Computed values

According to PBE+U, orthorhombic MgCoGaO₄ [Imma] has a volume of 10.2 Å³ per atom. According to PET-OMat-S (machine-learned potential), monoclinic ordered MoSi₀.₅Ge₁.₅ [Pm] (+1% equibiaxial strain in (001)) has a volume of 15.9 Å³ per atom. As measured, ZrSiO4 (I41/amd) has a volume of 10.90 Å³/atom (diffraction). According to PW91, orthorhombic ZrSiO₄ (zirconium orthosilicate) [Cmmm] has a volume of 10.5 Å³ per atom. According to vdW-DF-cx, monoclinic Cd₄Bi₆ICl [C2] has a volume of 32.9 Å³ per atom. As measured, AlP (F-43m) has a static permittivity of 9.8 (zincblende, 298 K). According to RPBE, zinc-blende aluminium phosphide has a static permittivity of 10.3. According to DFT (PBE), trigonal Zn₃Si₂GeN₆ [P31m] (+0.8% [112̄0] uniaxial strain) has an energy relative to the unstrained cell of 0.443 meV/atom and a uniaxial stress, positive in tension of 1.742 GPa. When unstrained MnS (F-43m) is measured, the volume is 21.95 Å³/atom (diffraction). At the PET-OMat-S (machine-learned potential) level, rhombohedral MnS (manganese(II) sulfide) [R3̄m] (-2.25% equibiaxial strain in (0001)) shows a volume of 14.9 Å³ per atom. At the MACE-MPA-0 (machine-learned potential) level, trigonal Pb₂SnSe₃ [P3̄m1] shows a volume of 29.4 Å³ per atom. According to DFT (PBEsol), cubic PbMgFeH₆ [F4̄3m] (P = 16 GPa) has a volume of 7.6 Å³ per atom. At the r2SCAN meta-GGA level, orthorhombic Au₃CuSn₂ [Immm] shows a volume of 19.3 Å³ per atom. According to GFN1-xTB (tight binding), cubic SiC₇ [P4̄3m] has a Vickers hardness (empirical estimate) of 42.67 GPa, a longitudinal speed of sound in a polycrystal of 15.17 km/s, a transverse speed of sound in a polycrystal of 9.191 km/s and an elastic Debye temperature of 1584 K. According to HSE06@PBE, trigonal ordered Mg₀.₃₇₅Zn₀.₆₂₅O [P3m1] (+2% equibiaxial strain in (112̄0)) has a calculated smallest direct gap of 2.780 eV. According to r2SCAN meta-GGA, tetragonal RuNiAl₂ [P4/mmm] has a volume of 12.6 Å³ per atom. At the HSE06@PBE level, SnGe2SiO8 [C2/m] shows a calculated band gap of 3.72 eV. At the DFT (PBE) level, trigonal LaFe₂TiO₆ [P3m1] shows a density of states within about 0.2 eV of the Fermi level of 0.217 states/eV per atom, a spin polarisation near the Fermi level of -99.98 % and a largest spin moment on one atom of 3.794 μB. According to MACE-MPA-0 (machine-learned potential), rhombohedral GaScAl₂O₆ [R3] (+0.8% equibiaxial strain in (112̄0)) has an energy relative to the unstrained cell of 1.314 meV/atom and a mean in-plane stress, positive in tension of 2.648 GPa. At the PET-OMAD-S+D3(BJ) (machine-learned potential) level, monoclinic Ga₆Te₂Se₃S [Cm] (remark: without LO-TO splitting) shows a top optical phonon of 324 cm⁻¹. At the optB88-vdW level, Mg2Cd3O5 [Imm2] shows an energy of formation of -1.91 eV per atom. According to DFT (PBE), orthorhombic TaVO₄ [Cmmm] (-0.8% equibiaxial strain in (001)) has a lattice constant a of 6.564 Å, a lattice constant b of 6.687 Å, a lattice constant c of 3.055 Å, a density of 7.328 g/cm³, a mean distance to the nearest neighbour of 1.997 Å and a shortest distance from Ta to its first shell of neighbours of 1.986 Å. According to DFT (PBEsol), rhombohedral InGaScAlO₆ [R3] (-0.5% [0001] uniaxial strain) (remark: doubtful) has a hole mass (harmonic mean over directions) of 1.981 m_e. At the rev-vdW-DF2 level, trigonal ReNbTe₄ [P3m1] (P = 1.5 GPa) shows a volume of 25.0 Å³ per atom. At the DFT (PBEsol) level, trigonal TiZr₂S₃Se₃ [P3m1] (remark: doubtful: it includes the strain energy of another functional's geometry) shows an energy of formation of -1.39 eV per atom. At the DFT (PBEsol) level, rhombohedral In₂Ga₂P₃As [R3m] (+3% [0001] uniaxial strain) shows an energy relative to the unstrained cell of 7.933 meV/atom and a uniaxial stress, positive in tension of 3.670 GPa. At the SevenNet-0 (machine-learned potential) level, trigonal NiRhCo [P3m1] shows a bulk modulus of 238 GPa.